Simulation summary

| formula | space group | system | theory | result | experiment |
|---|---|---|---|---|---|
| CrVO4-type FeVO4 (010) surface | - | - | r2SCAN meta-GGA | surface formation energy 0.55 J/m2 | - |
| Sr2OsH6 | Fm-3m | - | r2SCAN meta-GGA | r2SCAN Boltzmann-transport lattice thermal conductivity κl along the best-conducting direction at 300 K 13.80 W/m·K | - |
| LiHf3H8 | Pm-3m | element: H | r²SCAN, harmonic | min ω_opt(Γ) (r2SCAN, < 0 if imaginary) 137 1/cm; highest q = 0 phonon frequency from the analytic part of the r2SCAN dynamical matrix 1429 1/cm; lowest r2SCAN vibrational frequency among modes that double the unit cell (negative for an imaginary mode) 79 1/cm; largest-magnitude imaginary frequency in the r2SCAN phonon spectrum (shown as negative, 0 if none) 0 1/cm; maximum phonon frequency (r2SCAN) 1463 1/cm; phonon DOS centroid (r2SCAN) 848 1/cm | - |
| wurtzite GaAs | P63mc | - | HSE06 hybrid DFT | lattice contribution to the a-axis thermal conductivity at 300 K (HSE06 + BTE) 38.52 W/m·K; κ_lat along the b axis at 300 K from the phonon Boltzmann equation in HSE06 38.52 W/m·K; component of the lattice thermal conductivity tensor along c at 300 K (DFT-HSE06, BTE) 37.64 W/m·K; Λ at κ_cum/κL = 0.5 (HSE06 phonon BTE, 300 K) 162.0 nm; direction-averaged LTC in the isotopically pure limit at 300 K (phonon BTE at the HSE06 level) 39.05 W/m·K; relative weight of the four-phonon channel in the scattering of phonons that carry heat, from HSE06-based Boltzmann transport at 300 K 10.0 % | GaAs (F-43m): thermal conductivity 0.46 W/(cm K) (300 K), thermal conductivity 45 W/(m K) (300 K) |
| ordered Ga0.5Al0.5Sb | R3m | - | r²SCAN+rVV10 | fully quasi-harmonic mean linear thermal expansivity at T = 300 K computed with r2SCAN 5.6 ×10⁻⁶ K⁻¹; degree of cancellation of the positive thermal expansivity contribution by negative-γ phonon modes at T = 300 K (r2SCAN meta-GGA) 20 % | - |
| Tm5Rh4Ge10 | P4/mbm | (110) surface | r2SCAN meta-GGA | surface formation energy 1.30 J/m2 | - |
| CaZrMn4Si4 | P4/mmm | - | time-dependent r²SCAN | energy of the dominant peak in the electron energy-loss spectrum from time-dependent DFT 18.9 eV | - |
| NaSnF5 | C2/c | - | r²SCAN with the gap of HSE06, with independent particles | 193 nm k value of the film 0.00; Re(ñ) of the film at 193 nm 1.47 | - |